First-principles data

ordered Ge0.125Si0.875 (I-42m); GFN1-xTB (tight binding); cell volume per atom: 22.3 A^3/atom
Co3RuGe2Si2 (Cm), biaxially strained by -1% in the (001) plane; PBEsol; cell volume per atom: 12.6 A^3/atom
Cu2Br3 (R-3c); PBEsol; density of electronic states g(E) within roughly 0.2 eV on either side of the Fermi level: 1.001 states/eV per atom; spin polarisation in the vicinity of the Fermi level: -12.09 %; maximum spin magnetic moment on a single atom: 0.128 μ_B
In5IrLa (P4/mmm), biaxially strained by -0.8% in the (001) plane; PBEsol; a-axis length: 4.642 angstrom; c: 7.584 angstrom; calculated density: 9.197 g cm⁻³; mean nearest-neighbor separation: 2.901 angstrom; d_min(La–first shell): 3.280 angstrom; d_max from La to its first coordination shell: 3.283 angstrom; vs experiment: unstrained In5IrLa (P4/mmm): a = 4.69 Å (single crystal, single-crystal X-ray diffraction)
cubic perovskite VBaO3; r2SCAN; density of electronic states g(E) within roughly 0.2 eV on either side of the Fermi level: 0.305 states/eV per atom; spin polarisation in the vicinity of the Fermi level: 99.63 %; maximum spin magnetic moment on a single atom: 1.063 μ_B
AuAg2Sb (P3m1); PBE; lowest optical-branch frequency at the BZ center (negative for an imaginary mode): 18.12 cm^-1
Sn2Ru (I4/mcm), external pressure of 5 GPa; r2SCAN; cell volume per atom: 19.0 A^3/atom; vs experiment: Sn2Ru (I4/mcm) at ambient pressure: volume = 19.37 Å³/atom (diffraction)
MoWSe2Te2 (P-6m2), +2.25% strain along [1-100], no Poisson relaxation; rVV10; lowest optical-branch frequency at the BZ center (negative for an imaginary mode): 19.96 cm^-1
L21 SnFe2Ti; LDA; cell volume per atom: 13.0 A^3/atom; vs experiment: volume = 14.01 Å³/atom (diffraction)
Hf4CNS2 (P-31m); PBE; cell volume per atom: 14.7 A^3/atom
AgSbCl2I2 (P3m1); PBE+D3(BJ); ΔEf: -0.46 eV atom⁻¹
Lu2Y2La2O9 (P3m1), uniaxial [0001] strain of -2.4%; PBE (remark: doubtful); conduction-band effective mass: 1.49 m_0
rocksalt ZrN (Fm-3m), external pressure of 2.5 GPa; SevenNet-l3i5 (machine-learned potential); cell volume per atom: 12.2 A^3/atom; vs experiment: ZrN (Fm-3m) at ambient pressure: volume = 11.99 Å³/atom (diffraction)
SnNbSe2Te2, atomically thin sheet, in-plane εxx = εyy = +2.4%; MS2 (remark: doubtful); workfunction: 5.11 eV
NiCoW2 (Pmmm); PET-OMat-S (machine-learned potential); lowest optical-branch frequency at the BZ center (negative for an imaginary mode): 73.48 cm^-1
ZrAl2SrO6 (R32); PBEsol (remark: doubtful); direction-averaged hole mass mh (harmonic mean): 1.918 m_0
ordered Hg0.5Zn0.5S (R3m), (0001)-plane biaxial strain: +3%, cell clamped out of plane; GLLB-SC; calculated Eg: 1.03 eV
layered hexagonal AlN (P63/mmc); PBE; average ε∞: 4.664; zero-frequency electronic refractive index (directional average): 2.160; optical anisotropy Δn (ne − no): 0.113; vs experiment: AlN (P63mc): electronic permittivity = 4.6, refractive index = 2.15 (infrared)
Ti4Sn2CN (P-3m1); PBE (remark: doubtful: it includes the strain energy of another functional's geometry); ΔEf: -0.91 eV atom⁻¹
Li4RbCsCl6 (C2/m); PBEsol; cell volume per atom: 23.4 A^3/atom
CsHSO4 (P21/c), uniaxial [100] strain of -2.4%; PBEsol; calculated minimum vertical band gap: 5.716 eV
ZnHgCdTe3 (P3m1), biaxially strained by -1.2% in the (0001) plane; PET-MAD-S 1.6 (machine-learned potential); energy relative to the unstrained structure: 2.144 meV per atom; mean in-plane stress (negative in compression): -0.901 GPa
Ge2BiSbTe5 (R3m), biaxially strained by -0.8% in the (0001) plane; rev-vdW-DF2; cell volume per atom: 30.9 A^3/atom
Al3P2As (P3m1); PBE; vt (polycrystal): 4.007 km/s; Debye temperature derived from elastic moduli: 475.2 K